Compound & Symmetry & System & Functional & Remark & Result & observed \\
\hline
Pb₃SnTeSSe₂ & C2/m, #12 & - & DFT (r2SCAN) & - & formation energy from the elements -0.5 eV atom⁻¹ & - \\
GeTiSe₃ & R-3, #148 & 4.5 GPa & HSE06+D3(BJ) & doubtful: a missing or small moment may come from starting with too little spin, or none & magnetic moment 0.0 μB/atom & - \\
C₄H₅BrClN₃ & P-1, #2 & (001) plane strained biaxially by +3% & r²SCAN+D3(BJ) & - & mean atomic volume 12 Å^3/atom & unstrained C4H5BrClN3 (P-1): volume 11.97 Å³/atom (158 K, diffraction) \\
InGe2Te3 & Immm & - & rMS-RPBEl & doubtful: it includes the strain energy of another functional's geometry & formation energy from the elements -0.1 eV atom⁻¹ & - \\
ScGeNO₂ & Imma, #74 & - & M05 & - & calculated direct band gap 3.494 eV & - \\
BaZnPb₂ & I4/mmm, #139 & - & hybrid DFT (HSE06) & doubtful: it includes the strain energy of another functional's geometry & formation energy from the elements -0.3 eV atom⁻¹ & - \\
In₃BP₂As₂ & Cmm2, #35 & - & DFT-PBEsol & - & mean atomic volume 22 Å^3/atom & - \\
Zr₂Pt₂S₆TeSe & P1, #1 & - & r²SCAN+D3(BJ) & - & crystal density 6.167 g/cc; average nearest-neighbour interatomic distance 2.451 Å; a-axis length 6.603 Å; lattice parameter b 7.111 Å; lattice parameter c 7.112 Å; average Zr-site bond length (first coordination sphere) 2.567 Å & - \\
Ba6ZnAu & I4/mmm & - & PET-MAD-S 1.6 (machine-learned potential) & - & formation energy from the elements -0.2 eV atom⁻¹ & - \\
Ta3Pd & Cmmm & at 8 GPa & hybrid DFT (HSE06) & - & DOS near EF (about ±0.2 eV) 0.756 states/eV per atom; ⟨vF⟩ 4.760 10⁵ m/s & - \\
C4H5NO3 & P212121 & at 4 GPa & rVV10 & doubtful & directional harmonic mean hole mass ⟨1/mh*⟩⁻¹ 6.569 m₀ & - \\
Ti₃Te₂Se & R32, #155 & - & DFT (r2SCAN) & - & modulus of rigidity (Hill average) 68.23 GPa; aggregate Young's modulus Y (VRH) 167.4 GPa; c11 155.3 GPa; c12 55.65 GPa; c13 71.43 GPa; c33 231.9 GPa & - \\
Zn₇S₃Se₄ & Imm2, #44 & +1% biaxial strain parallel to (001), zero out-of-plane strain & DFT (r2SCAN) & - & average nearest-neighbour interatomic distance 2.394 Å; smallest first-neighbour distance of selenium 2.442 Å; longest Se–X distance (X = first-shell neighbor) 2.469 Å & - \\
Ti₂ReSe₂Te₄ & P3m1, #156 & - & DFT (LDA) & - & DOS near EF (about ±0.2 eV) 0.762 states/eV per atom; largest local spin magnetic moment μ_spin 0.000 μ_B & - \\
CO₂ & R-3m, #166 & 1.5 GPa & DD-PBE0 & doubtful: the result may have an error that comes from the set-up or the analysis & onset energy of strong light absorption (abs. coeff. 10/μm) 13.38 eV; 589 nm reflectivity 3.315 %; n(589 nm) 1.445; n(193 nm) 1.501 & CO2 (solid, Pa-3) at ambient pressure: refractive index 1.41 (at 589 nm) \\
MgV₃N & Pm-3m, #221 & - & PET-OMat-S (machine-learned potential) & - & lowest optical phonon frequency at Γ (imaginary shown as negative) 121.2 cm⁻¹ & - \\
Ag₅F₄I & I4/m, #87 & - & LAK & doubtful: it includes the strain energy of another functional's geometry & formation energy from the elements -1.2 eV atom⁻¹ & - \\
FeCo₃Pd & P-1, #2 & P-1 site ordering, fraction of unlike pairs = 62% & DFT (r2SCAN) & doubtful: it includes the strain energy of another functional's geometry & formation energy from the elements 0.0 eV atom⁻¹ & - \\
Pb₂AlTaO₆ & P4/mmm, #123 & P4/mmm site ordering, fraction of unlike pairs = 67% & DFT-PBEsol & - & energy difference ΔE with respect to the Fm-3m ordered configuration 37.69 meV per atom & - \\
cubic SrNiO₃ & - & - & r²SCAN+SOC & doubtful & largest local spin magnetic moment μ_spin 0.880 μ_B & - \\
Lu₂RhCuGe₄ & Amm2, #38 & - & DFT (r2SCAN) & - & a-axis length 4.266 Å; lattice parameter b 3.958 Å; lattice parameter c 17.17 Å; crystal density 9.242 g/cc; average nearest-neighbour interatomic distance 2.535 Å; smallest first-neighbour distance of lutetium 3.010 Å & - \\
Ir₂NiCuAl₂ & P4mm, #99 & uniaxially strained by -3.6% along [110] & DFT (r2SCAN) & - & DOS near EF (about ±0.4 eV) 0.509 states/eV per atom; strain-induced change in total energy 16.23 meV per atom; longitudinal stress in uniaxial tension (+) or compression (−) -11.02 GPa & - \\
BaAg₂SnSe₄ & P-42c, #112 & - & DFT-PBEsol & doubtful: the cell's symmetry or starting geometry may have kept it from a lower structure & formation energy from the elements -0.6 eV atom⁻¹ & - \\
U₂W & I4/mmm, #139 & - & optPBE-vdW & - & mean atomic volume 20 Å^3/atom & - \\